Simulation summary

honeycomb sodium iridate by SCAN => net spin moment 0.17 μB per atom
chalcopyrite AgGaSe2 [I-42d] by RPBE => a-axis lattice constant 6.146 angstrom, c-axis length 11.378 angstrom; vs lab value: a = 5.985, c = 10.9 Å (chalcopyrite, 298 K)
ErVO4 [I41/amd] by DFT-PBE => elastic constant C33 302 GPa, elastic constant C44 45.6 GPa, elastic constant C66 20.7 GPa; vs lab value: C33 = 313 GPa (Brillouin scattering), C44 = 50.1 GPa (Brillouin scattering), C66 = 17.7 GPa (Brillouin scattering)
orthorhombic heptachromium tricarbide by SCAN (remark: in its own antiferromagnetic order) => net spin moment 0.00 μB per atom
monoclinic Na3AlF6 (sodium aluminum fluoride) [P21/c, #14] by hybrid DFT (HSE06) => calculated direct band gap 9.23 eV
orthorhombic barium orthosilicate by BLYP => formation energy from the elements -3.07 eV per atom; vs lab value: formation enthalpy = -2284.9 kJ/mol (298 K)
inverse spinel nickel ferrite [Imma, #74] by HSEsol => bulk modulus 214 GPa; vs lab value: NiFe2O4 (Fd-3m): bulk modulus = 198.2 GPa (single crystal, from measured single-crystal elastic constants)
triclinic Rb2In2(Te4O10)(TeO3)2 [P-1, #2] by DFT-PBE => formation energy from the elements -1.25 eV per atom
cubic ZnTe (zinc telluride) [F-43m, #216] by B3LYP => highest zone-centre mode frequency (LO/TO splitting included) 195 cm^-1, LO(Γ) frequency 195 cm^-1; vs lab value: zone-centre LO phonon = 205 cm⁻¹ (zincblende)
W18O49 [P2/m] by HSEsol => a-axis lattice constant 13.949 angstrom, unit cell dimension b 3.754 angstrom, c-axis length 17.583 angstrom, crystallographic angle β 110.55 °; vs lab value: a = 18.334, b = 3.786, c = 14.044 Å (diffraction structure determination, on the paper's own axes)
NaYTe4O10 [P42/nbc], on the r2SCAN structure by r2SCANh => calculated direct band gap 4.45 eV
Bi2WO6 [Pca21], on the r2SCAN structure by PBEsol with its own U and V => calculated band gap E_g 2.88 eV
cubic Na2WO4 (sodium tungstate) [Fd-3m, #227] by DFT (r2SCAN) => E_coh 5.40 eV per atom
δ-niobium nitride by LAK => formation energy from the elements -1.00 eV per atom; vs lab value: NbN (phase not stated): formation enthalpy = -59 kcal/mol (298 K)
cubic HoN (holmium nitride) [Fm-3m, #225] by vdW-DF3-opt2 => a-axis lattice constant 4.842 angstrom; vs lab value: a = 4.87 Å
stannite-type copper cobalt tin sulfide by OFR2 => V/N 19.0 Å3/atom; vs lab value: volume = 19.63 Å³/atom (diffraction)
α-titanium [P63/mmc, #194] by PBEsol, at 300 K with vibrations, on the crystal relaxed again in that => V/N 16.9 Å3/atom; vs lab value: volume = 17.66 Å³/atom (diffraction)
inverse spinel magnesium ferrite [Imma, #74] by revPBE => polycrystalline shear modulus G 69.7 GPa, polycrystalline elastic modulus E 181 GPa, isotropic Poisson ratio ν 0.298; vs lab value: MgFe2O4 (alloy, Fd-3m): shear modulus = 80.1 GPa (ultrasonics at 300 MPa)
K2AgIn3Se6 [C2/c] by PBE0 => calculated band gap E_g 2.73 eV
rhombohedral boron carbide by PBE0 => clamped-ion dielectric permittivity ε(∞) 7.17
D03 Fe3Ga [Fm-3m] by vdW-DF2 => formation energy from the elements 0.03 eV per atom
farringtonite (trimagnesium phosphate) by DFT (LDA) => V/N 11.8 Å3/atom; vs lab value: volume = 12.24 Å³/atom (296 K, diffraction)
infinite-layer LaNiO2 by PBE+D3 => spin magnetic moment μ_S on the nickel atom 0.65 μ_B
cubic GdB6 (gadolinium hexaboride) [Pm-3m, #221] by PBE0 (remark: in its own antiferromagnetic order) => net spin moment 0.00 μB per atom
Na3MoO4Cl [P4/nmm], on the r2SCAN structure by evGW0 => calculated band gap E_g 8.04 eV
perovskite potassium zinc fluoride by revPBE+D3 => bulk modulus 68 GPa; vs lab value: bulk modulus = 79.97 GPa (perovskite, 295 K, adiabatic, ultrasonic pulse)
monoclinic K2EuGeSe5 [P21/c, #14] by HSE06+D3 => calculated band gap E_g 1.87 eV; vs lab value: band gap = 1.84 eV (monoclinic)
tetragonal Ti2Ag [I4/mmm, #139] by r2SCAN+D4 => a-axis lattice constant 2.928 angstrom, c-axis length 11.863 angstrom; vs lab value: a = 2.95 Å (MoSi2 type (C11b))
Cs2AgVS4 [Fddd] by vdW-DF3-opt2 => formation energy from the elements -1.05 eV per atom
cubic Ta (tantalum) [Im-3m, #229] by HSEsol => net spin moment 0.00 μB per atom
Th2Se5 [Pbcn] by optB88-vdW => V/N 24.9 Å3/atom; vs lab value: volume = 24.07 Å³/atom (diffraction)
body-centered cubic vanadium by OFR2 => a-axis lattice constant 2.971 angstrom; vs lab value: a = 3.02 Å (cubic)